## Hf2GaC (P63/mmc)
the bands' velocities (r2SCAN, with PBEsol's spin-orbit correction) results
plasma energy in r2SCAN, with any correction for spin-orbit coupling: 4.18 eV

## ZnInGaO4 (R3m)
r2SCANh results
formation energy: -1.9 eV per atom

## In2Sc4O9 (P-3c1, No. 165)
hybrid DFT (HSE06) results
computed least direct gap: 5.43 eV
computed band gap with spin-orbit coupling: 5.42 eV

## thortveitite-type In2Ge2O7 (C2/m)
DFT (r2SCAN) results
electronic permittivity by r2SCAN: 3.60

## In2ZnSeS3 (P2/m, No. 10)
DFT (r2SCAN) results
net magnetic moment: 0.0 μB per atom

## InMg2AgS4 (I-42m, No. 121)
hybrid DFT (HSE06) results
computed band gap: 2.8 eV

## Al3CuGd (I4mm, No. 107)
DFT (r2SCAN) results
remark: the magnetic order is undecided
largest atomic moment: 7.11 μB
magnetisation: 0.91 T
size of the spin polarisation at Fermi level: 18 %
lead of parallel spins over the best other order: -1 meV per magnetic atom

## NdCu2Si2 (I4/mmm)
DFT (r2SCAN) results
remark: 4f moments left out
net magnetic moment: 0.0 μB per atom

## K2Si4O9 (P63/m)
DFT (r2SCAN) results
electronic permittivity by r2SCAN: 2.62

## Al2NbHf3C2 (P3m1, No. 156)
DFT (r2SCAN) results
density: 9.19 g/cm³
energy above competing phases: 59 meV/atom
cohesive energy: 6.75 eV/atom
states at Fermi level: 0.30 per eV per atom

## CuMg2GaS4 (Pmn21), (010) surface
DFT (r2SCAN) results
surface energy: 0.6 J/m²

## Sn2Sc2Ca2O (I4/mmm, No. 139)
DFT (r2SCAN) results
remark: without scattering by electrons; metallic, and in good metals electrons carry most of the heat; the lattice part leaves out scattering by electrons, so may be too high
lattice thermal conductivity along a at 300 K by the Boltzmann equation in r2SCAN: 7.12 W/(m K)
lattice thermal conductivity along b at 300 K by the Boltzmann equation in r2SCAN: 7.12 W/(m K)
lattice thermal conductivity along c at 300 K by the Boltzmann equation in r2SCAN: 1.99 W/(m K)
mean lattice thermal conductivity with one isotope of each element at 300 K by the Boltzmann equation in r2SCAN: 5.52 W/(m K)
lattice thermal conductivity in its best direction at 300 K by the Boltzmann equation in r2SCAN: 7.12 W/(m K)

## Nb5Si3B (P63/mcm, No. 193)
DFT (r2SCAN) results
share of the positive part of the expansion at 300 K that modes with a negative Grüneisen parameter cancel, by r2SCAN: 0.00 %
mean linear thermal expansion at 300 K in the full quasi-harmonic approximation by r2SCAN: 6.6 10⁻⁶/K
thermal stress on silicon for each kelvin (from the expansion by r2SCAN): 1.67 MPa/K

## CoSb2O6 (P-31m, No. 162)
DFT (r2SCAN) results
largest atomic moment: 2.64 μB
magnetisation: 0.00 T
lead of parallel spins over the best other order: -10 meV per magnetic atom
experiment: CoSb2O6 (P42/mnm): ordered moment 3.3 μB (for Co, give or take 0.2, extrapolated to 0 K, by neutron diffraction)

## Ru4MgSi3 (Im-3m, No. 229)
DFT (r2SCAN) results
bulk modulus: 252 GPa

## jervisite (ScNaSi2O6)
DFT (r2SCAN) results
bulk modulus: 112 GPa

## CoW2B2 (Immm, No. 71)
Eliashberg theory (on r2SCAN's linear response, with PBEsol's spin-orbit correction) results
product of λ and the phonons' mean square energy in r2SCAN, with any correction for spin-orbit coupling: 544 meV²
logarithmic mean energy of the phonons that couple: 29.2 meV

## PdPrSb (P63/mmc, No. 194)
r2SCAN, for the best-conducting or the mean polarisation results
remark: above a zero of ε1 at 0.50 eV that is too damped to count
energy of the lowest plasmon for the best-conducting or the mean polarisation: 13.22 eV

## LiNO3 (R-3c, No. 167)
the Bethe-Salpeter equation for an X-ray absorption spectrum (on r2SCAN's bands) results
cross-section at the first peak of the N K edge by the Bethe-Salpeter equation: 7.22 Mb

## Cr4InSe8 (F-43m, No. 216)
DFT (r2SCAN) results
formation energy: -0.8 eV per atom

## Bi4Ba3Li4 (Immm, No. 71)
r2SCAN+rVV10 results
net magnetic moment: 0.0 μB per atom

## TiMnPr2O6 (P21/c, No. 14)
r2SCAN+U results
remark: without scattering by spins
lattice thermal conductivity along a at 300 K by the Boltzmann equation in r2SCAN+U: 4.18 W/(m K)
lattice thermal conductivity along b at 300 K by the Boltzmann equation in r2SCAN+U: 3.35 W/(m K)
lattice thermal conductivity along c at 300 K by the Boltzmann equation in r2SCAN+U: 4.44 W/(m K)
lattice thermal conductivity in its best direction at 300 K by the Boltzmann equation in r2SCAN+U: 4.54 W/(m K)
mean lattice thermal conductivity with one isotope of each element at 300 K by the Boltzmann equation in r2SCAN+U: 4.03 W/(m K)

## (1 2 1)-oriented Zn2Sm surface (Imma, No. 74)
DFT (r2SCAN) results
surface energy: 1.1 J/m²

## (0 0 1)-oriented Ta3O8 surface (Pmma, No. 51)
DFT (r2SCAN) results
work function: 7.2 eV